Simulation summary

Within PBEsol, Lu1 O8 Sc1 V2 (No. 119) is found to have a longitudinal speed of sound in a polycrystal of 6.593 km/s, a transverse speed of sound in a polycrystal of 3.218 km/s and an elastic Debye temperature of 468.6 K.
O2 Sc6 Se3 Te1 (No. 12) was studied in PBEsol, where its longitudinal speed of sound in a polycrystal equals 5.601 km/s, its transverse speed of sound in a polycrystal equals 3.100 km/s and its elastic Debye temperature equals 396.7 K.
Ba1 Ca2 Mg6 Sb6 (No. 162) was studied in PBEsol, where its longitudinal speed of sound in a polycrystal equals 4.285 km/s, its transverse speed of sound in a polycrystal equals 2.517 km/s and its elastic Debye temperature equals 269.7 K.
Within PBEsol, ordered MgLaAgSi$_{1.5}$Ge$_{0.5}$ (No. 5) is found to have a longitudinal speed of sound in a polycrystal of 4.901 km/s, a transverse speed of sound in a polycrystal of 2.711 km/s and an elastic Debye temperature of 331.0 K.
Hf1 Mn3 Ti2 V6 (No. 71) was studied in PBEsol, where its longitudinal speed of sound in a polycrystal equals 5.820 km/s, its transverse speed of sound in a polycrystal equals 2.640 km/s and its elastic Debye temperature equals 374.3 K.
Y10PN (P2/m) was studied in PBEsol, where its longitudinal speed of sound in a polycrystal equals 4.197 km/s, its transverse speed of sound in a polycrystal equals 2.330 km/s and its elastic Debye temperature equals 255.5 K.
Within PBEsol, Ti3InN (Pm-3m) is found to have a longitudinal speed of sound in a polycrystal of 5.792 km/s, a transverse speed of sound in a polycrystal of 2.310 km/s and an elastic Debye temperature of 321.0 K.
Within PBEsol, Ta5VSn6 (C2/m) is found to have a longitudinal speed of sound in a polycrystal of 4.663 km/s, a transverse speed of sound in a polycrystal of 2.637 km/s and an elastic Debye temperature of 311.2 K.
S1 Si3 Te2 Y6 (No. 12) was studied in PBEsol, where its longitudinal speed of sound in a polycrystal equals 5.065 km/s, its transverse speed of sound in a polycrystal equals 2.848 km/s and its elastic Debye temperature equals 323.9 K.
As1 P1 Si1 Sr1 (No. 24) was studied in PBEsol, where its longitudinal speed of sound in a polycrystal equals 4.657 km/s, its transverse speed of sound in a polycrystal equals 2.452 km/s and its elastic Debye temperature equals 285.1 K.
Li2InAlSe2S2 (C2) was studied in PBEsol, where its longitudinal speed of sound in a polycrystal equals 4.227 km/s, its transverse speed of sound in a polycrystal equals 2.210 km/s and its elastic Debye temperature equals 260.6 K.
Within PBEsol, ordered Cd$_{0.75}$Zn$_{0.25}$Te$_{0.75}$S$_{0.25}$ (No. 25) is found to have a longitudinal speed of sound in a polycrystal of 3.465 km/s, a transverse speed of sound in a polycrystal of 1.713 km/s and an elastic Debye temperature of 184.6 K.
Within PBEsol, Ba1 Si2 (No. 191) is found to have a longitudinal speed of sound in a polycrystal of 4.702 km/s, a transverse speed of sound in a polycrystal of 2.639 km/s and an elastic Debye temperature of 302.4 K. In experiments on Ba1 Si2 (Pnma), the longitudinal speed of sound is 4.1 km/s (measured sound velocity) and the Debye temperature is 260 K.
Al1 Ca1 Hf1 Ir1 (No. 216) was studied in PET-OMat-S (machine-learned potential), where its longitudinal speed of sound in a polycrystal equals 4.237 km/s, its transverse speed of sound in a polycrystal equals 2.142 km/s and its elastic Debye temperature equals 271.8 K.
Within PET-OMat-S (machine-learned potential), Bi1 Cu1 Li2 (No. 216) is found to have a longitudinal speed of sound in a polycrystal of 3.230 km/s, a transverse speed of sound in a polycrystal of 1.712 km/s and an elastic Debye temperature of 219.7 K.
Within GFN1-xTB (tight binding), ordered Sn$_{0.5}$Si$_{0.25}$Ge$_{0.25}$ (No. 44) is found to have a longitudinal speed of sound in a polycrystal of 4.333 km/s, a transverse speed of sound in a polycrystal of 1.987 km/s and an elastic Debye temperature of 219.8 K.
ordered BaCa$_4$Zn$_{0.5}$Cd$_{0.5}$ (No. 139) was studied in PBEsol, where its longitudinal speed of sound in a polycrystal equals 3.381 km/s, its transverse speed of sound in a polycrystal equals 1.906 km/s and its elastic Debye temperature equals 188.1 K.
Co2 Ni1 Pt1 (No. 139) was studied in PBEsol, where its longitudinal speed of sound in a polycrystal equals 5.481 km/s, its transverse speed of sound in a polycrystal equals 2.950 km/s and its elastic Debye temperature equals 431.8 K.
Within MACE-MPA-0 (machine-learned potential), Br1 K2 O6 Y1 (No. 225) is found to have a longitudinal speed of sound in a polycrystal of 6.614 km/s, a transverse speed of sound in a polycrystal of 3.785 km/s and an elastic Debye temperature of 523.4 K.
Within PET-MAD-S 1.6 (machine-learned potential), BaSrMg (F-43m) is found to have a longitudinal speed of sound in a polycrystal of 2.663 km/s, a transverse speed of sound in a polycrystal of 1.591 km/s and an elastic Debye temperature of 139.1 K.
CaLaN4 (C2) was studied in PBEsol, where its longitudinal speed of sound in a polycrystal equals 5.283 km/s, its transverse speed of sound in a polycrystal equals 2.779 km/s and its elastic Debye temperature equals 388.2 K.
Ag3 Br4 Cu1 (No. 215) was studied in GFN1-xTB (tight binding), where its longitudinal speed of sound in a polycrystal equals 3.162 km/s, its transverse speed of sound in a polycrystal equals 1.145 km/s and its elastic Debye temperature equals 125.1 K.
Within MACE-MPA-0 (machine-learned potential), Mo3Ni (Pm-3n) is found to have a longitudinal speed of sound in a polycrystal of 6.426 km/s, a transverse speed of sound in a polycrystal of 3.106 km/s and an elastic Debye temperature of 424.6 K.
Hf1 Se1 Te1 (No. 216) was studied in PET-OMAD-S (machine-learned potential), where its longitudinal speed of sound in a polycrystal equals 2.855 km/s, its transverse speed of sound in a polycrystal equals 1.633 km/s and its elastic Debye temperature equals 179.2 K.